DFT results

Experiment gives unstrained Li3N (P6/mmm) a volume of 11.36 Å³/atom (diffraction). With PET-OMAD-S (machine-learned potential), we obtain for α-lithium nitride ((0001)-plane biaxial strain: -2%) a volume per atom of 10.4 A^3/atom.

With DFT (PBEsol), we obtain for B2O6PbZr (R-3) (under an applied pressure of 12 GPa) a calculated lowest direct bandgap of 3.638 eV.

With DFT (PBEsol), we obtain for GeSc4Se3 (Cmmm) an E_form of -1.53 eV per atom.

Calculations on AgCl6FrGaK (F-43m) (in the FrKScAgCl6 lattice) with SCAN yield a calculated lowest direct bandgap of 1.462 eV.

With r2SCAN meta-GGA, we obtain for O6PdSb2Sr (R3) an E_form of -1.37 eV per atom.

Calculations on Ba2AuS2Br (R-3m) with SevenNet-0 (machine-learned potential) (remark: without LO-TO splitting) yield a maximum zone-center phonon frequency (no LO-TO splitting) of 355 1/cm.

Calculations on Ti3Mo5 (Im-3m) with r2SCAN+rVV10 yield a volume per atom of 15.5 A^3/atom.

With r2SCAN-L, we obtain for C6FeMnN6Rb2 (Fm-3m) (under uniaxial strain of +1% in the [111] direction, other dimensions fixed) a N(E) within ~0.4 eV of E_F of 0.257 states/eV per atom, a spin polarisation in the vicinity of the Fermi level of -99.12 % and a largest local spin magnetic moment μ_spin of 0.939 Bohr magnetons.

Calculations on the calcium manganese oxide Ca2MnO3 (Immm) with r2SCAN meta-GGA yield a largest local spin magnetic moment μ_spin of 4.494 Bohr magnetons.

Calculations on C7H5P (Pc) with optB88-vdW yield an electron effective mass of 2.44 m₀.

Calculations on RuCo2NiAl2 intermetallic (P3m1) (under an applied pressure of 5 GPa) with DFT (PBEsol) yield a total magnetic moment per atom of 0.28 μB/atom.

With r2SCAN meta-GGA, we obtain for HgCdS2 (R3m) (on the lattice of HgZnS2) (remark: without LO-TO splitting) a maximum zone-center phonon frequency (no LO-TO splitting) of 355 1/cm.

With DFT (PBEsol), we obtain for Ca2AuCu4As3 (P-4m2) a volume per atom of 17.4 A^3/atom.

With HSE06 hybrid DFT, we obtain for the magnesium mercury sulfide MgHg2S3 (Cm) (Imm2 configuration) a crystallographic density D_x of 5.814 g/cm^3 and an average nearest-neighbor distance of 2.489 Å.

With r2SCAN+D3(BJ), we obtain for S3SeTaW (P3m1) a volume per atom of 19.3 A^3/atom.

With DFT (PBEsol), we obtain for the scandium indium aluminum nitride Sc4InAl2N7 (R-3m) (under an applied pressure of 3 GPa) a calculated lowest direct bandgap of 1.478 eV.

With BLYP, we obtain for Cr2FePt9 intermetallic (P4/mmm) (remark: doubtful: it includes the strain energy of another functional's geometry) an E_form of -0.17 eV per atom.

When PbS0.5Se0.5 (alloy, Fm-3m) is measured, the band gap is 0.33 eV (300 K). Calculations on ordered PbS0.5Se0.5 (P4/nmm) with GW (G0W0 from PBE) yield a calculated lowest direct bandgap of 0.573 eV.

With MACE-MPA-0 (machine-learned potential), we obtain for C2CrMo3N2 (P3m1) (remark: without LO-TO splitting) a maximum zone-center phonon frequency (no LO-TO splitting) of 661 1/cm.

Calculations on the molybdenum zirconium tungsten carbide MoZrW2C4 (P2/m) with r2SCAN meta-GGA yield a mean distance d_avg of the 6 nearest atoms from the Mo site of 2.239 Å.

Calculations on AsGePSnZn (P1) ((001)-plane biaxial strain: -1%) with HSE06 hybrid DFT yield a calculated lowest direct bandgap of 0.673 eV.

Calculations on aluminum monotelluride (C2/m) with PBEsol+D3(BJ) yield a volume per atom of 28.7 A^3/atom.

With r2SCAN meta-GGA, we obtain for ordered Sn0.8Ge0.2Te (I4/mmm) (remark: doubtful: the gap is so narrow that the bands may be crossed or inverted) a calculated lowest direct bandgap of 0.101 eV.

Calculations on body-centered cubic metallic lead (under uniaxial strain of +1% in the [001] direction, other dimensions fixed) with r2SCAN meta-GGA yield a N(E) within ~0.2 eV of E_F of 0.575 states/eV per atom, an average v_F of 13.46 10⁵ m/s, an energy difference ΔE with respect to the unstrained lattice of 0.231 meV atom⁻¹ and a uniaxial stress (tension positive) of 0.274 GPa.